First-principles data

Q: What does hybrid DFT (HSE06) give for PdSSn in Pca2$_1$, no. 29?
A: The calculated smallest direct band-gap energy E$_g$,dir is 0.62 eV.

Task: estimate the DFT (r2SCAN) result for Br$_2$NO$_2$Rb$_3$ in P1, no. 1.
Answer: ε$_{elec}$ from r2SCAN 2.33

Task: estimate the DFT (r2SCAN) result for α-O$_6$P$_2$Zn in C2/c, no. 15 (remark: without LO-TO splitting).
Answer: highest Γ-point phonon frequency 1260 cm-1

Q: What does phonons alone in r²SCAN, at 300 K give for Cu2Be in I4/mmm?
A: The electronic mean free path ℓ at T = 300 K calculated with r²SCAN is 18.5 nm.

Q: What does r²SCAN+D4 give for HfSe$_6$Ti$_2$ in R$\bar{3}$, no. 148?
A: The net magnetization is 0.0 Bohr magnetons per atom.

Q: What does r²SCAN+rVV10, for the best-conducting or the mean polarisation give for CaN$_2$ in C2/c, no. 15?
A: The ħω_p of the lowest plasmon (most conductive polarisation or polarisation average) is 3.80 eV.

Task: estimate the DFT (r2SCAN) result for K2Li4Cu9Si5 in P4/nmm.
Answer: lowest optical phonon frequency 16 cm-1, highest Γ-point phonon frequency without LO–TO splitting 468 cm-1 and in-phase vibration frequency of K and its periodic replicas 81 cm-1

Task: estimate the DFT (r2SCAN) result for BaGeO$_6$Te in P312, no. 149.
Answer: static dielectric constant 10

Q: What does hybrid DFT (HSE06) give for Ag2Se in I41/amd?
A: The formation energy per atom is -0.1 eV per atom.
In the lab, Ag2Se (P212121) shows a formation enthalpy of -43 kJ/mol (298 K, thermochemical tables).

Task: estimate the DFT (r2SCAN) result for Ge$_2$Mg$_3$Pt$_3$Sn in I$\bar{4}$m2, no. 119.
Answer: calculated density 8.89 g/cc, signed distance to the hull of all other phases (positive above) 27 meV per atom, atomization energy per atom 4.34 eV per atom and DOS(E$_F$) 0.43 per eV per atom

Q: What does DFT (r2SCAN) give for MgO$_6$Si$_2$Zn in Pbcn, no. 60?
A: The electron band mass is 0.49 m0.

Task: estimate the DFT (r2SCAN) result for SiTa$_2$ in I4/mcm, no. 140.
Answer: calculated density 13.49 g/cc, signed distance to the hull of all other phases (positive above) -4 meV per atom, atomization energy per atom 7.47 eV per atom and DOS(E$_F$) 0.47 per eV per atom
Measurements on it find a density of 13.54 g/cm³ (tetragonal, X-ray density).